Simulation summary

[PBE] Cd3CTe (space group Pmmm), at 2 gigapascals: length of lattice vector a = 3.768 Å, cell length c = 6.985 Å, mass per unit volume = 6.931 g/cm³, average nearest-neighbor distance = 2.426 Å, volume change = -3.700 %
[PBEsol] As2Te (space group Cmce), at 6 gigapascals: length of lattice vector a = 3.968 Å, unit cell dimension b = 12.12 Å, cell length c = 10.57 Å, mass per unit volume = 7.247 g/cm³, average nearest-neighbor distance = 2.588 Å, mean bond length between the As site and its 9 nearest neighbours = 3.013 Å
[PBEsol] Co3Al5 (space group Pm), biaxial ε_∥ = +2%, (001) plane: length of lattice vector a = 4.358 Å, unit cell dimension b = 2.819 Å, cell length c = 8.680 Å, mass per unit volume = 5.011 g/cm³, average nearest-neighbor distance = 2.423 Å, shortest Al–neighbor distance in the first coordination shell = 2.356 Å
[PBEsol] MnSn2 (space group I4/mcm): length of lattice vector a = 6.496 Å, cell length c = 5.320 Å, mass per unit volume = 8.650 g/cm³, average nearest-neighbor distance = 2.732 Å, shortest Sn–neighbor distance in the first coordination shell = 2.768 Å, longest Sn–neighbour distance in the first coordination sphere = 3.434 Å; vs observed: a = 6.659 Å (CuAl2 (C16) type, X-ray diffraction)
[rev-vdW-DF2] trigonal GeSb4Te7: length of lattice vector a = 4.304 Å, cell length c = 23.65 Å, mass per unit volume = 6.357 g/cm³, average nearest-neighbor distance = 3.033 Å; vs observed: a = 4.24, c = 23.8 Å (hexagonal layered 12-layer stack, powder X-ray diffraction), density = 6.503 g/cm³ (trigonal, calculated from lattice parameters)
[PBEsol] Cs2O6IBr (space group Cm), biaxial ε_∥ = -1%, (001) plane: length of lattice vector a = 6.477 Å, unit cell dimension b = 6.391 Å, cell length c = 9.374 Å, mass per unit volume = 4.868 g/cm³, average nearest-neighbor distance = 2.033 Å, shortest O–neighbor distance in the first coordination shell = 1.678 Å
[PBEsol] HfSn3O6 (space group P4/mmm), at 4 gigapascals: length of lattice vector a = 4.065 Å, cell length c = 8.054 Å, mass per unit volume = 7.866 g/cm³, average nearest-neighbor distance = 2.181 Å, shortest Hf–neighbor distance in the first coordination shell = 2.033 Å, longest Hf–neighbour distance in the first coordination sphere = 2.038 Å
[r2SCAN] BaCaTi2O6 (space group Pmm2), under uniaxial strain of +4.5% in the [010] direction: length of lattice vector a = 3.879 Å, unit cell dimension b = 8.154 Å, cell length c = 3.957 Å, mass per unit volume = 4.897 g/cm³, average nearest-neighbor distance = 2.059 Å, shortest O–neighbor distance in the first coordination shell = 1.838 Å
[rVV10] Pb2TiSnO6 (space group P4mm), -1% uniaxial strain along [110]: length of lattice vector a = 3.884 Å, cell length c = 9.620 Å, mass per unit volume = 7.745 g/cm³, average nearest-neighbor distance = 2.067 Å, shortest Sn–neighbor distance in the first coordination shell = 1.971 Å, longest Sn–neighbour distance in the first coordination sphere = 2.075 Å
[PBE+D3(BJ)] YTaBr2Cl6 (space group P1), under uniaxial strain of +1% in the [001] direction: length of lattice vector a = 6.316 Å, unit cell dimension b = 6.328 Å, cell length c = 7.610 Å, mass per unit volume = 3.622 g/cm³, average nearest-neighbor distance = 2.420 Å, shortest Br–neighbor distance in the first coordination shell = 2.528 Å
[PBEsol] Pt2Ni2GeSi3 (space group Pm), +2% uniaxial strain along [100]: length of lattice vector a = 5.501 Å, unit cell dimension b = 3.427 Å, cell length c = 5.809 Å, mass per unit volume = 10.07 g/cm³, average nearest-neighbor distance = 2.347 Å, shortest Pt–neighbor distance in the first coordination shell = 2.381 Å
[PBE] InCu7O4 (space group C2/m), biaxial ε_∥ = +1.2%, (001) plane: length of lattice vector a = 6.526 Å, unit cell dimension b = 6.148 Å, cell length c = 9.047 Å, mass per unit volume = 5.785 g/cm³, average nearest-neighbor distance = 1.918 Å, shortest O–neighbor distance in the first coordination shell = 1.853 Å